Simulation summary

Ge2Se3S (space group P4_2/nmc) by r²SCAN+rVV10 → ΔHf -0.28 eV/atom
half-Heusler NiScSb by hybrid DFT (HSE06) → calculated energy gap 0.39 eV; vs expt.: band gap 0.38 eV (Arrhenius fit of resistivity)
SrAgSF (space group P4/nmm), Na on Sr's site by a hydrogen-like model (on r²SCAN+rVV10's band mass) (remark: a hydrogen-like estimate) → dopant acceptor ionisation energy from the valence-band edge 0.06 eV, deepest defect level measured from the nearest band edge 0.06 eV
Sc2TiN3 (space group C2/m), (131) surface by DFT (r2SCAN) → E_surf 1.39 J m⁻²
Zn2Ba4O (space group I4/mmm) by DFT (r2SCAN) → ΔHf -0.84 eV/atom
SnS (space group P21/m) by r²SCAN+rVV10 → volume per atom 24.2 Å³/atom; vs expt.: SnS (Pnma): volume 24.19 Å³/atom (diffraction)
Ba4AcIn2SnO10 (space group P4/mmm) by DFT (r2SCAN) → volume per atom 17.0 Å³/atom
(110) alluaudite-like Na3In2P3O12 surface by DFT (r2SCAN) → IP 6.28 eV
alpha-Hg (space group R-3m), NM calculation by r²SCAN+rVV10 → ΔHf 0.00 eV/atom
Al3Sc5Ba2O2 (space group I4/mmm) by DFT (PBEsol) → volume per atom 21.8 Å³/atom
Nb4RbO10 (space group C2/m) by DFT (r2SCAN) → bulk modulus 31 GPa
AlNiSc (space group Pnma) by r²SCAN, from the Fermi surface → mean intraband plasma frequency 3.51 eV
CsRbPbS3 (space group P-1), (1-20) surface by DFT (r2SCAN) → IP 5.41 eV
Ti3Si5Sb (space group Pmmn) by DFT (r2SCAN) → average surface energy γ_avg of the Wulff particle 1.31 J m⁻², area fraction of the dominant facet family in the Wulff shape 34 %, flatness of the equilibrium crystal shape 1.62, equilibrium crystal shape (ECS) elongation 1.07, Wulff shape sphericity Ψ 0.89, 5 nm particle formation energy -0.362 eV/atom
Nb2S5 (space group P321) by r²SCAN+D4 → ΔHf -0.71 eV/atom
(010) BiRbO2 surface (space group C2/c) by DFT (r2SCAN) → IP 3.85 eV
Pd2ThSe2 (space group P-3m1) by DFT (r2SCAN) → ΔHf -1.09 eV/atom
GdLiGe30Te24Se8 (space group P1) by r²SCAN+rVV10 (remark: the magnetic order is undecided) → highest magnetic moment on any atom 7.02 Bohr magnetons, saturation magnetization 0.05 T, energy change from FM to the most stable non-FM ordering 0.0 meV per magnetic atom
LiYS2 (space group R-3m) by r²SCAN+rVV10 → shear modulus μ 33 GPa, Young's modulus of elasticity 83 GPa
TiSc4Pb2O12 (space group P-1) by DFT (r2SCAN) → calculated energy gap 2.33 eV
TlGeCl3 (space group R3m) by r²SCAN+rVV10 → magnetic moment 0.00 μB per atom
Bi2Se3 (space group C2/c) by rev-vdW-DF2 → density ρ 7.18 g/cc, decomposition energy ΔEd (compound minus competing phases) 64 meV atom⁻¹; vs expt.: Bi2Se3 (R-3m): density 7.51 g/cm³ (298 K)
ULiO3Cl (space group Imma) by r²SCAN+rVV10 → shear modulus μ 16 GPa, Young's modulus of elasticity 43 GPa
BaIn3NbMo11S12 (space group Pm) by r²SCAN+rVV10 → density ρ 5.88 g/cc, decomposition energy ΔEd (compound minus competing phases) 80 meV atom⁻¹, cohesive energy Ec 5.04 eV/atom